Calculated properties

## YAlHf2O7 [Cmcm, No. 63]
DFT (r2SCAN) results
ΔEf: -3.71 eV/atom

## Si4P2S5 [P42/mcm, No. 132]
the study of doping limits (r2SCAN, against HSE06's band edges) results
EF − EV at the p-type doping limit: 1.02 eV

## K3Sr16Sm5SbAsS22 [Cm, No. 8]
hybrid DFT (HSE06) results
remark: 4f levels left out
calculated band gap with SOC: 1.86 eV

## InMo(PO4)3 (0001) surface [R-3, No. 148]
DFT (r2SCAN) results
VBM depth below vacuum: 8.07 eV

## TlNbV2O8 [P21/m, No. 11]
DFT (r2SCAN) results
theoretical density: 4.85 g/cc
E_hull (compound itself excluded from the hull): 47 meV/atom
atomization energy per atom: 5.81 eV/atom

## KWO3F [P321, No. 150]
DFT (r2SCAN) results
average volume per atom: 15.5 Å3/atom

## Nb7C6 [R-3, No. 148]
DFT (PBEsol) results
shear modulus μ: 175 GPa
Young's modulus: 429 GPa

## ThPI [R-3m]
DFT (r2SCAN) results
bulk modulus K: 18 GPa

## ThMn12-type DyTiFe11 [Imm2, No. 44]
DFT (r2SCAN) results
bulk modulus K: 139 GPa

## Ca2BeAs2 [Ibam, No. 72], hydrogen in an interstitial position
the study of a defect (r2SCAN+rVV10, against HSE06's band edges) results
energy of formation of the defect with the Fermi energy at the gap centre, in the growth limit that favours it: 1.48 eV

## V2O5 [P4/nmm, No. 129]
r2SCAN+U results
average volume per atom: 13.0 Å3/atom
expt.: V2O5 (Pmmn): volume 12.65 Å³/atom (diffraction)

## L12 Pd3Sn (111) surface, slab: large
RPBE results
O adsorption energy (RPBE): 1.56 eV
OH adsorption energy (RPBE): 0.76 eV
E_ads(O) − E_ads(OH) (RPBE): 0.80 eV

## IrTa2O6 [P42/mnm, No. 136]
DFT (r2SCAN) results
bulk modulus K: 252 GPa

## BaPbBiSbO6 [R3]
hybrid DFT (HSE06) results
calculated bandgap energy: 3.05 eV

## RbSc22C17 [P-1]
DFT (r2SCAN) results
calculated bandgap energy: 0.00 eV

## ScZrGe2 [P2/c, No. 13]
r2SCAN+rVV10 results
bulk modulus K: 114 GPa

## La2PS (10-17) surface [R-3m, No. 166]
DFT (r2SCAN) results
surface energy: 0.90 J m⁻²

## CdBeTe2 [P3m1, No. 156]
hybrid DFT (HSE06) results
calculated minimum direct band gap: 2.10 eV

## LaCu3 (01-15) surface [R-3m, No. 166]
r2SCAN+rVV10 results
surface energy: 1.37 J m⁻²

## Ca4Sn3Te7 [R-3m, No. 166]
r2SCAN+rVV10 results
bulk modulus K: 43 GPa

## RbBa2PO3NF [P21/c]
DFT (r2SCAN) results
bulk modulus K: 66 GPa

## Ba6Hf4O13 [P4/mmm]
DFT (r2SCAN) results
average volume per atom: 16.5 Å3/atom

## RbLiNb2O4 [P-3m1]
hybrid DFT (HSE06) results
calculated minimum direct band gap: 2.27 eV

## La3Bi5O12 [P21]
r2SCAN+U results
net magnetization: 0.00 μB/atom

## LuSbBr3 [P-3, No. 147]
hybrid DFT (HSE06) results
calculated bandgap energy: 1.45 eV

## MnIn31As31Se [R3m, No. 160]
r2SCAN+rVV10 results
calculated bandgap energy: 0.12 eV

## TiTaAuN (0001) surface [P63mc, No. 186]
DFT (r2SCAN) results
r2SCAN molecular adsorption energy of H2O: -0.79 eV

## ZrW2O8 [P213], interstitial H
r2SCAN, against HSE06's band edges results
defect donor level below the conduction band edge: 1.06 eV
EA − EV: 4.29 eV
deepest defect transition level, from the nearer of the VBM and CBM: 1.06 eV
formation energy of H_i⁺ at the VBM relative to H2 gas: -2.71 eV

## LaH3 [Pm-3m]
hybrid DFT (HSE06) results
calculated bandgap energy: 3.20 eV
expt.: LaH3 (Fm-3m): optical gap 1.87 eV

## Cs2CaZnCl6 [Fm-3m]
r2SCAN+rVV10 results
theoretical density: 3.53 g/cc
E_hull (compound itself excluded from the hull): 13 meV/atom
atomization energy per atom: 3.59 eV/atom

## Zr6Cu3P8 [Pm, No. 6]
DFT (r2SCAN) results
average volume per atom: 17.5 Å3/atom

## HfTi2O6 (10-1) surface [C2/m, No. 12]
r2SCAN+rVV10 results
VBM depth below vacuum: 7.25 eV